{"compound": "Mo3ReTe8", "space_group": "Pmm2", "method": "r2SCAN+rVV10", "density of states within about 0.4 eV of the Fermi level [states/eV per atom]": 0.218}
{"compound": "rhombohedral GaCuPCl", "space_group": "R3m", "system": "(11-20) face, film thickness 3.9 Å", "method": "GGA-PBE", "mean distance to the nearest neighbour [Å]": 2.213, "distance between the film's outermost nuclei [Å]": 2.598, "shortest distance between two atoms [Å]": 2.183}
{"compound": "6H-ZnS", "system": "(10-10) face, film thickness 7.8 Å", "method": "PBE0@PBE", "electron affinity [eV]": 3.5, "experiment": "ZnS (zincblende, F-43m): electron affinity = 3.9 eV"}
{"compound": "trigonal HfSiC2", "space_group": "P3m1", "system": "antimony incorporated on the silicon sublattice (site 2 of 2), on 1 of 8 sublattice sites", "method": "HSE", "computed widest gap near the Fermi level [eV]": 1.286, "computed gap between filled and empty levels [eV]": 0.000, "net spin moment of the cell [μB]": 1, "largest spin moment on one atom [μB]": 0.107}
{"compound": "fluorite-type NiSi2", "system": "(111) face, film thickness 6.2 Å", "method": "GGA-PBE", "remark": "doubtful: it includes the strain energy of another functional's geometry", "surface energy [J/m²]": 1.0}
{"compound": "InAl2P3", "space_group": "Cm", "system": "Sn substituting for In, 1 in 6", "method": "PBE+D2", "remark": "doubtful: it includes the strain energy of another functional's geometry", "substitution energy [eV]": 0.6}
{"compound": "alpha-PbO", "space_group": "P4/nmm", "system": "gallium incorporated on the lead sublattice, on 1 of 16 sublattice sites", "method": "DFT-LDA", "net spin moment of the cell [μB]": 1, "largest spin moment on one atom [μB]": 0.173}
{"compound": "rhombohedral GaAlO3", "space_group": "R3c", "system": "neutral gallium vacancy, supercell of 40 atoms", "method": "PBE+D3(BJ)", "net spin moment of the cell [μB]": 3, "largest spin moment on one atom [μB]": 0.411}
{"compound": "Re2AlB2", "space_group": "Cmmm", "system": "neutral C interstitial, 25-atom cell", "method": "r²SCAN", "density of states within about 0.4 eV of the Fermi level [states/eV per atom]": 0.322}
{"compound": "HfGeO4", "space_group": "Cmmm", "system": "In substituting for Ge, 1 in 4", "method": "DFT-LDA", "computed widest gap near the Fermi level [eV]": 2.210, "computed gap between filled and empty levels [eV]": 0.000}
{"compound": "cubic In2CuS4", "space_group": "Fd-3m", "method": "PET-MAD-S 1.6 (machine-learned potential)", "volume [Å³ per atom]": 21}
{"compound": "hexagonal InY2", "space_group": "P6_3/mmc", "method": "GGA-PBEsol", "lattice constant a [Å]": 5.327, "lattice constant c [Å]": 6.647, "density [g/cm³]": 5.950, "mean distance to the nearest neighbour [Å]": 3.158, "shortest distance between two atoms [Å]": 3.075, "experiment": "a = 5.37, c = 6.79 Å (diffraction)"}
{"compound": "trigonal ZrHfYLi", "space_group": "P3m1", "method": "PET-OMat-S (machine-learned potential)", "bulk modulus [GPa]": 41}
{"compound": "Sc2PCl2I", "system": "sheet", "method": "GGA-PBEsol", "electron affinity [eV]": 3.8}
{"compound": "α-MnTe", "system": "(10-10) face, film thickness 11.0 Å", "method": "GGA-PBE", "remark": "not the ground state", "work function [eV]": 4.7, "experiment": "MnTe (P63/mmc): work function = 5.14 eV (film, UPS)"}
{"compound": "monoclinic Li2CO3", "space_group": "C2/m", "method": "HSE06@PBE", "computed band gap [eV]": 6.6, "experiment": "Li2CO3 (C2/c): optical gap = 7.5 eV (roughly, between 7.1 and 7.6 eV by the onset's assumed shape, at 295 K, by reflection electron energy loss spectroscopy)"}
{"compound": "trigonal Hg8ZnS3Te6", "space_group": "P31m", "method": "r2SCAN0", "computed band gap [eV]": 0.7}
{"compound": "orthorhombic MoW2Si6", "space_group": "C222", "system": "(001) face, film thickness 6.6 Å", "method": "SevenNet-l3i5 (machine-learned potential)", "surface energy [J/m²]": 1.4}
{"compound": "orthorhombic AlGa2N3", "space_group": "Imm2", "system": "neutral interstitial oxygen, 30-atom cell, μ_i = μ_i(pure element)", "method": "SevenNet-0 (machine-learned potential)", "formation energy [eV]": 1.5}
{"compound": "monoclinic LuYLa2O6", "space_group": "Cm", "method": "MACE-MPA-0 (machine-learned potential)", "remark": "without LO-TO splitting", "highest zone-center phonon frequency [cm⁻¹]": 527}
{"compound": "monoclinic ordered Al1.5In0.5BPAs2", "space_group": "C2", "method": "MACE-MPA-0+D3(BJ) (machine-learned potential)", "shear modulus (Hill average) [GPa]": 35.06, "Young's modulus (Hill average) [GPa]": 92.42, "highest zone-centre vibration of the computed cell [cm⁻¹]": 420.6, "energy of mixing from In2BPAs2 and Al2BPAs2 in the I-4m2 structure [meV/atom]": 11.37}
{"compound": "monoclinic WTaN2", "space_group": "Cm", "method": "GGA-PBEsol", "volume [Å³ per atom]": 12}
{"compound": "GaAl4Sb5", "space_group": "Imm2", "system": "(100) surface, 8.7 Å film", "method": "HSE", "ionization potential [eV]": 5.2}
{"compound": "tetragonal Al4ZnPd", "space_group": "I422", "system": "(100) face, film thickness 9.3 Å", "method": "GGA-PBE", "work function [eV]": 4.1}